AlGaAs₂ (Cm, No. 8)
functional: DFT (PBEsol)
volume: 23.0 Å³ per atom

SrTiO₃ (Imma, No. 74)
functional: r2SCAN meta-GGA
volume: 12.0 Å³ per atom
experiment: SrTiO3 (Pm-3m): volume 11.85 Å³/atom (diffraction)

Ga₃N₂Sb (P3m1, No. 156)
functional: DFT (PBEsol)
volume: 16.1 Å³ per atom

B19 TiPd, under uniaxial strain of +3% in the [010] direction
functional: DFT (PBE)
volume: 15.9 Å³ per atom
experiment: unstrained TiPd (Pm-3m): volume 16.08 Å³/atom (diffraction)

bulk Janus 3R-MoSSe
functional: PBE+D3(BJ)
volume: 18.4 Å³ per atom

TiNb₃Co₈ (P-4m2, No. 115), -1% (001) biaxial strain
functional: MACE-MPA-0 (machine-learned potential)
volume: 12.6 Å³ per atom

Pb2SnTiO6 (Pmm2)
functional: DFT (PBEsol)
volume: 14.4 Å³ per atom

HfZr₂O₆ (P-3m1, No. 164), under 4 GPa
functional: DFT (PBEsol)
volume: 10.6 Å³ per atom

Co₃NiSi₈ (Cmmm, No. 65), +1% (001) biaxial strain
functional: GFN1-xTB (tight binding)
volume: 14.0 Å³ per atom

Cd₄Hg₄S₇Se (Pm, No. 6)
functional: DFT (PBEsol)
volume: 25.6 Å³ per atom

sudovikovite (PtSe₂)
functional: rev-vdW-DF2
volume: 20.6 Å³ per atom
experiment: volume 20.18 Å³/atom (diffraction)

Pb₆SeTe₅ (P-3m1, No. 164), under uniaxial strain of -1% in the [11-20] direction
functional: SevenNet-l3i5 (machine-learned potential)
volume: 34.4 Å³ per atom

wurtzite AlSb (P63mc), -0.5% biaxial strain in the (11-20) plane
functional: WC
volume: 29.4 Å³ per atom
experiment: unstrained AlSb (F-43m): volume 28.86 Å³/atom (diffraction)

PtIn2 (Fm-3m)
functional: DFT (PBE)
volume: 22.6 Å³ per atom
experiment: volume 21.48 Å³/atom (diffraction)

Hf₃ZrCN₃ (Pmm2, No. 25), -1% (001) biaxial strain
functional: DFT (PBE)
volume: 11.8 Å³ per atom

ZrTi₂N₃ (P-3m1, No. 164), ordered P-3m1 structure with 33% unlike-atom pairs
functional: DFT (PBEsol)
volume: 10.1 Å³ per atom

PdPtTe₂ (P-3m1, No. 164), under 2 GPa
functional: revPBE
volume: 22.7 Å³ per atom

TaSnSe₄ (P-3m1, No. 164), -1.5% (0001) biaxial strain
functional: PBE+D3(BJ)
volume: 22.8 Å³ per atom

Ni3Cu (R-3m)
functional: DFT (PBE)
volume: 11.1 Å³ per atom

CsNiGaF₆ (Imma, No. 74)
functional: PBE+U
volume: 15.8 Å³ per atom

TiGeSi₂N₄O₂ (P1, No. 1), under uniaxial strain of -1.2% in the [010] direction
functional: MACE-MPA-0 (machine-learned potential)
volume: 13.4 Å³ per atom

TiCo₆Al₆ (P6/mmm, No. 191)
functional: SevenNet-l3i5 (machine-learned potential)
volume: 12.8 Å³ per atom

CoNi₂Si₆ (P-3m1, No. 164), -0.75% (0001) biaxial strain
functional: DFT (PBE)
volume: 13.0 Å³ per atom

TiNbAlC (P6₃mc, No. 186)
functional: PET-MAD-S 1.6 (machine-learned potential)
volume: 14.1 Å³ per atom

Ba₂Ni₂Cd (C2/c, No. 15)
functional: DFT (PBE)
volume: 26.3 Å³ per atom

Ba₂SI₂ (Ibam, No. 72), under uniaxial strain of -3% in the [010] direction
functional: PET-MAD-S 1.6 (machine-learned potential)
volume: 44.1 Å³ per atom

InGaO₃ (C2/m, No. 12)
functional: SevenNet-0+D3(BJ) (machine-learned potential)
volume: 11.8 Å³ per atom
experiment: InGaO3 (P63/mmc): volume 11.42 Å³/atom (diffraction)

WReO6 (P4/mmm), -1.5% biaxial strain in the (110) plane
functional: WC
volume: 13.3 Å³ per atom

Ti₂NbCN₂ (Imm2, No. 44)
functional: PET-OMAD-S (machine-learned potential)
volume: 9.9 Å³ per atom

Ga₈N₇As (F-43m, No. 216)
functional: SevenNet-l3i5 (machine-learned potential)
volume: 12.9 Å³ per atom

MoSe3 (Pm-3m)
functional: DFT (PBEsol)
volume: 29.1 Å³ per atom

B₈N₇P (Fmm2, No. 42)
functional: rev-vdW-DF2
volume: 9.8 Å³ per atom